Computed values

Mg₂C (dimagnesium carbide) in Fm3̄m, Ir substituting for Mg (Ir_Mg), site fraction 1/32
functional: DFT-r2SCAN
a-axis lattice constant: 5.445 Å
mean distance between the dopant and its 4 nearest neighbours: 2.249 Å
change in cell volume per atom: 1.095 %

Hf₂Cr₃Al in R3̄m, Zn substituting for Al (Zn_Al), site fraction 1/4
functional: DFT-r2SCAN
a-axis lattice constant: 4.913 Å
c lattice constant: 12.99 Å
mean distance between the dopant and its 12 nearest neighbours: 2.740 Å
change in cell volume per atom: -0.459 %

SrMg₈Zn₄ in C2/m
functional: DFT-r2SCAN
a-axis lattice constant: 11.30 Å
unit-cell edge length b: 9.802 Å
c lattice constant: 5.621 Å

MgYPd₂ in P4/mmm, Ag substituting for Mg (Ag_Mg), site fraction 1/8
functional: DFT-r2SCAN
a-axis lattice constant: 3.407 Å
c lattice constant: 6.441 Å
mean distance between the dopant and its 8 nearest neighbours: 2.860 Å
change in cell volume per atom: -0.165 %

MnFe₂Co₂ in P3m1, Cr substituting for Mn (Cr_Mn) (next to 6 Co and 6 Mn), 25% Cr-doped
functional: DFT-PBEsol
a-axis lattice constant: 2.440 Å
c lattice constant: 19.46 Å
mean distance between the dopant and its 12 nearest neighbours: 2.437 Å
change in cell volume per atom: 0.471 %

L12 Fe₃Pt in Pm3̄m, Sn substituting for Pt (Sn_Pt), site fraction 1/8
functional: DFT-PBEsol
a-axis lattice constant: 3.677 Å
mean distance between the dopant and its 12 nearest neighbours: 2.633 Å
change in cell volume per atom: 0.290 %

GeBi₂Se₄ in R3m
functional: r2SCAN+rVV10
a-axis lattice constant: 4.072 Å
c lattice constant: 39.93 Å
calculated density: 7.007 g/cm3
mean nearest-neighbour (NN) spacing: 2.818 Å
mean interlayer spacing ⟨d⟩: 13.31 Å

MnI₄ in P1̄
functional: rVV10
a-axis lattice constant: 6.882 Å
unit-cell edge length b: 7.496 Å
c lattice constant: 7.496 Å

InCr₄NiSe₈ in I4̄m2, I substituting for Se (I_Se) (next to 3 Cr and 1 Ni), site fraction 1/16
functional: DFT-PBEsol
remark: doubtful
a-axis lattice constant: 7.417 Å
c lattice constant: 10.49 Å
mean distance between the dopant and its 4 nearest neighbours: 2.673 Å
change in cell volume per atom: 2.076 %

Ca₂LaIn₉ in P4/mmm, Cd substituting for In (Cd_In) (site 4 of 4), site fraction 1/18
functional: DFT-r2SCAN
a-axis lattice constant: 4.717 Å
c lattice constant: 14.05 Å
mean distance between the dopant and its 12 nearest neighbours: 3.324 Å
change in cell volume per atom: -0.299 %

KCNS in Pbcm
functional: DFT-r2SCAN
a-axis lattice constant: 6.693 Å
unit-cell edge length b: 6.657 Å
c lattice constant: 7.500 Å
experiment: a = 6.66, b = 6.635, c = 7.58 Å (diffraction, on the paper's own axes)

Bi2Te3-type indium(III) telluride
functional: r2SCAN+rVV10
a-axis lattice constant: 4.266 Å
c lattice constant: 29.41 Å
experiment: a = 4.27, c = 29.65 Å (tetradymite type, high-pressure phase)